DFT results

[r2SCAN+rVV10] triclinic In3Sn(PF6)3Cl2 (space group P1, triclinic): volume = 16.5 Å³ per atom
[DFT-PBEsol] Be5Si3 (space group P63/mmc): volume = 12.4 Å³ per atom
[DFT-r2SCAN] hexagonal Ba2PbTiO6 (space group P63/mmc, hexagonal): volume = 14.7 Å³ per atom
[r2SCAN+rVV10] rhombohedral AgHCl2 (space group R3m, rhombohedral): volume = 21.6 Å³ per atom
[DFT-r2SCAN] La3Ni2S7 (space group I4/mmm): volume = 20.1 Å³ per atom
[rev-vdW-DF2] rhombohedral Li2PdAg2 (space group R-3m, rhombohedral): volume = 15.4 Å³ per atom
[DFT-r2SCAN] orthorhombic BaSrPb (space group Pnma, orthorhombic): volume = 42.4 Å³ per atom
[r2SCAN+U] triclinic Nb6V3O11 (space group P1, triclinic): volume = 11.8 Å³ per atom
[r2SCAN+rVV10] monoclinic Dy6MgSc2HfS14 (space group Pm, monoclinic): volume = 20.9 Å³ per atom
[DFT-r2SCAN] trigonal Li2V3Se4 (space group P-3m1, trigonal): volume = 18.0 Å³ per atom
[DFT-r2SCAN] OsIr7Al8 (space group Pm-3m): volume = 13.4 Å³ per atom
[r2SCAN+rVV10] Cu2Bi4Te (space group C2/m): volume = 28.6 Å³ per atom
[DFT-r2SCAN] Fe7Co (space group Im-3m): volume = 11.5 Å³ per atom
[r2SCAN+rVV10] Ti2Ta (space group P6/mmm): volume = 17.5 Å³ per atom
[r2SCAN+U] rhombohedral VSi(BO3)2 (space group R-3, rhombohedral): volume = 8.4 Å³ per atom
[DFT-r2SCAN] trigonal NaF3 (space group P-3, trigonal): volume = 12.4 Å³ per atom
[DFT (LDA)] cubic ThNiZn12 (space group Fm-3c, cubic): volume = 14.2 Å³ per atom
[r2SCANh] tetragonal LiTaOF4 (space group P4/n, tetragonal): volume = 13.2 Å³ per atom
[r2SCAN+rVV10] rhombohedral InBi3 (space group R-3m, rhombohedral): volume = 31.9 Å³ per atom
[rev-vdW-DF2] trigonal Ge2As2Te5 (space group P3m1, trigonal): volume = 27.9 Å³ per atom
[DFT-r2SCAN] orthorhombic Ti4NbN3 (space group Cmcm, orthorhombic): volume = 11.6 Å³ per atom
[DFT-r2SCAN] trigonal Sc4SbSeBr4 (space group P3m1, trigonal): volume = 26.6 Å³ per atom
[DFT-r2SCAN] YMg3As3 (space group R-3): volume = 24.0 Å³ per atom
[r2SCAN+U] trigonal NiSiTeO6 (space group P312, trigonal): volume = 10.1 Å³ per atom
[r2SCAN+rVV10] hexagonal KAgTe (space group P63/mmc, hexagonal): volume = 30.7 Å³ per atom
[DFT-r2SCAN] Ba3HgTa2O9 (space group P-3m1): volume = 14.9 Å³ per atom
[r2SCAN+rVV10] monoclinic CsGaTe2 (space group C2/c, monoclinic): volume = 39.6 Å³ per atom
[DFT-r2SCAN] α-Ga4GeO8 (space group C2/m): volume = 10.8 Å³ per atom [experiment: volume = 10.84 Å³/atom (diffraction)]
[r2SCANh] HgTiO3 (space group R-3): volume = 12.2 Å³ per atom
[DFT-r2SCAN] tetragonal Ni6Be5Zn3 (space group P4/mmm, tetragonal): volume = 9.8 Å³ per atom
[r2SCAN+D4] triclinic C16H20B2N2 (space group P-1, triclinic): volume = 9.3 Å³ per atom
[DFT-r2SCAN] rhombohedral MgAu4Zn3 (space group R-3m, rhombohedral): volume = 16.0 Å³ per atom